DFT results

compound	space group	system	method	remark	result	experiment
ZnIn2Se4	P-42m	-	HSE06 hybrid DFT	-	conduction-band effective mass 0.15 m_0	-
Sr2Ag2PSb	P-6m2, no. 187	at 2 GPa	DFT (PBEsol)	-	calculated band gap 0.00 eV	-
Fe2Co2Ni3	Cmmm	-	HSE06 hybrid DFT	-	magnetic moment 1.69 μB/atom	-
La5InSe4	I4/m	-	DFT (PBEsol)	-	calculated band gap 0.00 eV	-
URuSb2	P4/nmm, no. 129	-	BEEF-vdW	-	magnetic moment 0.50 μB/atom	-
SnPtS2Te2	Imm2, no. 44	-1% uniaxial strain along [010]	HSE06 hybrid DFT	doubtful	calculated band gap 0.26 eV	-
LuTlSe2	R-3m, no. 166	-	PET-OMat-S (machine-learned potential)	-	bulk modulus B 41 GPa	-
LuSiO	R-3m, no. 166	-	HSE06 hybrid DFT	-	atomic volume 16.4 Å3/atom	-
CaTeO4 (calcium tellurate)	I41/a, no. 88	-	r2SCAN meta-GGA	-	atomic volume 13.2 Å3/atom	CaTeO4 (Pna21): volume 16.87 Å³/atom (293 K, diffraction)
FeSi5	I4/mcm	-3% biaxial strain in the (001) plane	MS-PBEl	-	calculated band gap 0.00 eV	-
Ga2Al2PSb3	C2	on the lattice of Ga2Al2AsSb3	r2SCAN meta-GGA	-	Hill shear modulus 36.67 GPa; Young's modulus (Voigt–Reuss–Hill average) 89.64 GPa; Voigt-Reuss-Hill Poisson ratio ν_VRH 0.222; aggregate compressional wave velocity V_P 4.805 km s⁻¹; transverse elastic wave velocity in the polycrystal 2.871 km s⁻¹	-
FeTe (iron telluride)	Fm-3m, no. 225	-	PBEsol+DMFT	not the ground state	largest screened d-shell local moment in the paramagnetic phase 2.413 μB; highest instantaneous on-site magnetic moment of the d electrons 2.639 μB	-